We ran DFT (PBE) on Ba2 O6 Ta1 Zr1 (P4/mmm, No. 123) and found that its cell volume per atom is 14.6 Å³/atom.

We ran DFT (PBEsol) on nitratine (NaNO3) (R-3c) (at 4 GPa) and found that its cell volume per atom is 11.1 Å³/atom. As measured, NaNO3 (R-3c) at ambient pressure has a volume of 12.50 Å³/atom (diffraction).

We ran DFT (r2SCAN) on Ni3Cu3Sn2 (Pm) (-2% uniaxial strain along [100]) and found that its cell volume per atom is 13.1 Å³/atom.

When alpha-SnO (P4/nmm, No. 129) is calculated with PBEsol+D3(BJ), the cell volume per atom is 16.0 Å³/atom. Experimentally, it has a volume of 17.46 Å³/atom (diffraction).

We ran DFT (PBEsol) on O5 W1 Zr1 (Pm, No. 6) (+2% biaxial strain in the (001) plane) and found that its cell volume per atom is 14.1 Å³/atom.

We ran PET-MAD-S 1.6 (machine-learned potential) on chalcopyrite CdSnSb<sub>2</sub> (-1.5% biaxial strain in the (001) plane) and found that its cell volume per atom is 34.5 Å³/atom.

When Cd3 Mg1 O8 Zn4 (P3m1, No. 156) (+1% uniaxial strain along [0001]) is calculated with MACE-MPA-0 (machine-learned potential), the cell volume per atom is 14.0 Å³/atom.

We ran GFN1-xTB (tight binding) on R8 Ge (R-3) and found that its cell volume per atom is 22.4 Å³/atom. When Ge (Fd-3m) is measured, the volume is 22.64 Å³/atom (298 K, diffraction).

We ran SevenNet-0 (machine-learned potential) on LaLuAl2O6 (I-42m) and found that its cell volume per atom is 10.6 Å³/atom.

We ran MACE-MPA-0 (machine-learned potential) on stannite Cu<sub>2</sub>HgSiTe<sub>4</sub> (I-42m, No. 121) (-2.4% biaxial strain in the (001) plane) and found that its cell volume per atom is 28.6 Å³/atom.

When S1 Ta1 Te1 (F-43m, No. 216) is calculated with PET-OMat-S (machine-learned potential), the cell volume per atom is 24.8 Å³/atom.

We ran DFT-LDA on Ti2Ni2InP (R3m) and found that its cell volume per atom is 14.7 Å³/atom.